{"formula": "Cu3Al4", "sg": "C2/m", "case": "(100) slab, thickness t = 8.8 Å", "xc": "r²SCAN", "vacuum work function [eV]": 4.39}
{"formula": "Sb4S3SeTe2", "case": "neutral tellurium-on-antimony antisite (Te_Sb) (site 1 of 4) in a sheet, 20-atom host supercell", "xc": "PBEsol+D3", "remark": "doubtful", "vacuum work function [eV]": 4.45}
{"formula": "CoFe", "case": "film with its surfaces parallel to the (110) planes, approx. thickness 10 Å, Hf instead of the outermost Fe", "xc": "PBE", "vacuum work function [eV]": 3.71}
{"formula": "Fe2Co5", "case": "(100) film, about 8 Å thick ({310} on the underlying cubic axes)", "xc": "RPBE", "vacuum work function [eV]": 3.71}
{"formula": "Cu2Sb (dicopper antimonide)", "case": "film with its surfaces parallel to the (100) planes, approx. thickness 8 Å, Mn instead of the outermost Cu", "xc": "PBE", "vacuum work function [eV]": 4.21}
{"formula": "Y2Pd2Pb", "sg": "P4/mbm", "case": "(100) slab, thickness t = 11.6 Å", "xc": "rev-vdW-DF2", "vacuum work function [eV]": 3.37}
{"formula": "1T'-molybdenum ditelluride", "case": "2D sheet, 1L nanosheet", "xc": "LDA", "vacuum work function [eV]": 4.62, "lab value": "MoTe2 (1T' (monoclinic), P21/m): work function 4.5 eV (film, UPS)"}
{"formula": "CoNi2Si6", "sg": "Immm", "case": "(100) surface, 7.6 Å film", "xc": "PW91", "vacuum work function [eV]": 4.81}